When TiMoGe2Si2 (Amm2) (+1% [001] uniaxial strain) is calculated with CHGNet 0.3.0 (machine-learned potential), the atomic volume is 15.0 Å3/atom. When V3InC2 (P6_3/mmc) is calculated with optB86b-vdW, the atomic volume is 11.8 Å3/atom. We ran PBEsol on Cs2SrRuO6 (Fm-3m) and found that its atomic volume is 16.3 Å3/atom. When Ga2Al2N3P (Pmm2) is calculated with PET-OMAD-S (machine-learned potential), the atomic volume is 12.8 Å3/atom. We ran PET-OMat-S (machine-learned potential) on ordered Si0.5Ge0.5O2 (I-4m2) and found that its atomic volume is 9.8 Å3/atom. When Ge2C (I-4m2) is calculated with HSE06, the atomic volume is 15.0 Å3/atom. When LiLuS2 (P-3m1) is calculated with PBEsol, the atomic volume is 19.0 Å3/atom. When A15 trichromium silicide (biaxial ε_∥ = -1%, (111) plane) is calculated with PBEsol, the atomic volume is 11.0 Å3/atom. Measurements on unstrained Cr3Si (Pm-3n) find a volume of 11.81 Å³/atom (diffraction). When AgAlS2 (silver aluminum disulfide) (R-3m) is calculated with r²SCAN, the atomic volume is 19.6 Å3/atom. Measurements on AgAlS2 (P3m1) find a volume of 18.14 Å³/atom (diffraction). When Zr2PdCu (P4/mmm) is calculated with MACE-MPA-0 (machine-learned potential), the atomic volume is 18.2 Å3/atom. When ordered Ga0.5Al0.5N (R3m) is calculated with MS2, the atomic volume is 10.8 Å3/atom. When Ta2CrFe (Fm-3m) (biaxial ε_∥ = +3%, (001) plane) is calculated with LDA, the atomic volume is 14.3 Å3/atom. We ran optB86b-vdW on TaIrCoNi (I-4m2) and found that its atomic volume is 13.2 Å3/atom. When Ti2As (I4/mmm) is calculated with HSE06, the atomic volume is 15.7 Å3/atom. We ran PBEsol on Bi2WO6 (Aea2) (at 2 GPa) and found that its atomic volume is 13.4 Å3/atom. Experimentally, Bi2WO6 (Pca21) at ambient pressure has a volume of 13.55 Å³/atom (diffraction). When Cs2Sr2PBi (P4mm) (biaxial ε_∥ = -1.5%, (100) plane) is calculated with PBEsol, the atomic volume is 41.7 Å3/atom.